| compound | symmetry | lab value | theory | remark | result |
|---|---|---|---|---|---|
| EuCd2P2 | P-3m1 | - | DFT-PBEsol | - | average volume per atom 22.0 Å^3/atom |
| α-MoO3 | Pnma | highest zone-centre phonon 992 cm⁻¹ (alpha, orthorhombic layered, 300 K, micro-Raman) | PBEsol, harmonic, on the crystal relaxed again in that | relaxed again to an a axis 13% longer than its ground state's; without LO-TO splitting | highest optical phonon frequency at Γ 1037 cm⁻¹ |
| beta-GaS | P63/mmc | C33 36 GPa (295 K, ultrasound), C44 9.96 GPa, C66 44.3 GPa (Brillouin scattering by Polian et al.) | DFT-r2SCAN | - | elastic constant C$_{33}$ 16.1 GPa; elastic constant C$_{44}$ 5.2 GPa; elastic constant C$_{66}$ 44.0 GPa |
| cotunnite-type BaI$_{2}$ | - | a = 8.922, b = 5.304, c = 10.695 Å (quoted from Brackett et al., on the paper's own axes) | rVV10 | - | lattice constant a 8.930 angstrom; unit-cell edge length b 5.310 angstrom; c lattice constant 10.774 angstrom |